Simulation summary

| Crystal | Symmetry | System | experiment | Method | Remark | Calculated band gap [eV] |
|---|---|---|---|---|---|---|
| ε-tantalum(III) nitride | P-62m | +3.6% [1-100]/[11-20] shear strain | unstrained TaN (ε, hexagonal, P-62m): band gap = 0 eV (a metal, no gap) | DFT-PBEsol | - | 0.00 |
| NaMg2InSe4 | Aem2 | - | - | hybrid DFT (HSE06) | - | 2.39 |
| ordered CoPTe0.625Se0.375 | P1 | - | - | evGW0@r²SCAN | - | 1.17 |
| Ruddlesden-Popper Sr2TiO4 | I4/mmm | +1.5% biaxial strain in the (001) plane | unstrained Sr2TiO4 (I4/mmm): band gap = 3.5 eV (powder, UV-Vis against BaSO4) | DFT (LDA) | - | 1.87 |
| PuH3 | P63/mmc | - | - | hybrid DFT (HSE06) | doubtful | 0.77 |
| Al4N2AsSb | P3m1 | at 20 GPa | - | PBEsol+D3(BJ) | - | 0.00 |
| AlTiN2 | Pmmn | - | - | hybrid DFT (HSE06) | - | 0.00 |
| SnNiLaSi | Cmcm | - | - | TASK | - | 0.00 |
| C3H9BrSn | P21/m | - | - | r²SCAN+D3(BJ)-ATM | - | 4.88 |
| wolframite indium orthotantalate | - | - | - | hybrid DFT (HSE06) | - | 5.26 |
| Al2Mn3B2 | Cmmm | antiferromagnetic order between adjacent (100) planes | - | hybrid DFT (HSE06) | - | 0.00 |
| lithium orthomolybdate | Fd-3m | - | - | LC-ωPBE | - | 11.23 |
| SnCaRb2Te4 | I-42m | - | - | AK13 | - | 1.84 |
| CdPt2Sc | P4/mmm | - | - | sX-LDA | - | 0.00 |
| GaCoRuZr | P4/nmm | - | - | OFR2 | - | 0.00 |
| NbHf3CN2 | Imm2 | uniaxial [001] strain of +0.5% | - | DFT-PBEsol | - | 0.00 |